Comparing methods with experiment: volume

tsumgallite (GaO(OH))
- calculated, r²SCAN+rVV10: 8.11 Å³/atom
- calculated, PBEsol: 8.151 Å³/atom
- calculated, r²SCAN: 8.2 Å³/atom
- calculated, HSE06: 8.22 Å³/atom
- calculated, vdW-DF3-opt2: 8.34 Å³/atom
- calculated, PBE: 8.546 Å³/atom
- calculated, PBE0: 8.22 Å³/atom
- calculated, rSCAN: 8.179 Å³/atom
- expt.: 8.21 Å³/atom (303 K, diffraction)

corundum-type V2O3
- calculated, HSE06: 10.06 Å³/atom
- calculated, PBEsol: 9.37 Å³/atom
- calculated, CHGNet 0.3.0 (machine-learned potential): 10.75 Å³/atom
- calculated, PBE0: 10.06 Å³/atom
- calculated, SevenNet-l3i5 (machine-learned potential): 10.73 Å³/atom
- calculated, vdW-DF-cx: 9.45 Å³/atom
- calculated, r²SCAN: 10 Å³/atom
- calculated, PBE: 9.769 Å³/atom
- expt.: 9.91 Å³/atom (diffraction)

herderite (CaBe(PO4)F)
- calculated, r²SCAN: 11.05 Å³/atom
- expt.: 11.29 Å³/atom (diffraction)

Ru2B3 (P63/mmc)
- calculated, PBE: 9.442 Å³/atom
- calculated, PBEsol: 9.231 Å³/atom
- calculated, LDA: 9.07 Å³/atom
- calculated, r²SCAN+D3(BJ)-ATM: 9.299 Å³/atom
- calculated, HSE06: 9.185 Å³/atom
- calculated, PET-OMat-S (machine-learned potential): 9.455 Å³/atom
- calculated, r²SCAN: 9.35 Å³/atom
- calculated, SCAN+rVV10: 9.26 Å³/atom
- expt.: 9.36 Å³/atom (diffraction)

C24H12Cl4N4O2S8 (P-1)
- calculated, r²SCAN+D3(BJ): 12.67 Å³/atom
- calculated, r²SCAN+rVV10: 12.55 Å³/atom
- calculated, rVV10: 12.71 Å³/atom
- calculated, LDA: 11.74 Å³/atom
- calculated, HSE06+D3(BJ): 12.64 Å³/atom
- expt.: 13.26 Å³/atom (293 K, diffraction)

CsUZrTe5 (Pmma)
- calculated, r²SCAN+rVV10: 34.97 Å³/atom
- calculated, PBEsol: 33.07 Å³/atom
- calculated, SevenNet-l3i5 (machine-learned potential): 36.53 Å³/atom
- calculated, r²SCAN: 36.51 Å³/atom
- expt.: 34.21 Å³/atom (153 K, diffraction)

BaZn(CO3)F2 (P63/m)
- calculated, PET-OMat-S (machine-learned potential): 13.28 Å³/atom
- calculated, HSE06: 12.79 Å³/atom
- calculated, PBEsol: 12.33 Å³/atom
- calculated, r²SCAN+D4: 12.41 Å³/atom
- calculated, r²SCAN: 12.51 Å³/atom
- calculated, AFQMC on the volume (with the RPA's size correction): 12.44 Å³/atom
- calculated, r²SCAN+rVV10: 12.24 Å³/atom
- calculated, SevenNet-0 (machine-learned potential): 13.27 Å³/atom
- expt.: 12.56 Å³/atom (diffraction)

C2H6O6Zn (P21/c)
- calculated, r²SCAN+rVV10: 9.12 Å³/atom
- expt.: 9.51 Å³/atom (213 K, diffraction)

C2H7NO3S (P21/c)
- calculated, r²SCAN+rVV10: 8.14 Å³/atom
- expt.: 8.68 Å³/atom (296 K, diffraction)
- expt.: 8.58 Å³/atom (150 K, diffraction)
- expt.: 8.54 Å³/atom (120 K, diffraction)

AgFe2S3 (P21/c)
- calculated, r²SCAN: 20.65 Å³/atom
- expt.: 20.59 Å³/atom (diffraction)

h-LuMnO3 (P63cm)
- calculated, PBE0: 11.95 Å³/atom
- calculated, LDA: 11.21 Å³/atom
- calculated, PBEsol: 11.62 Å³/atom
- calculated, r²SCAN+D3: 11.77 Å³/atom
- calculated, HSE06: 11.95 Å³/atom
- calculated, PBE: 12.12 Å³/atom
- calculated, optB86b-vdW: 11.87 Å³/atom
- calculated, r²SCAN: 11.86 Å³/atom
- expt.: 12.04 Å³/atom (diffraction)
- expt.: 11.96 Å³/atom (293 K, diffraction)

Ba3Cu2O4Cl2 (Pmma)
- calculated, r²SCAN: 19.02 Å³/atom
- calculated, r²SCAN+U: 19.03 Å³/atom
- expt.: 18.88 Å³/atom (diffraction)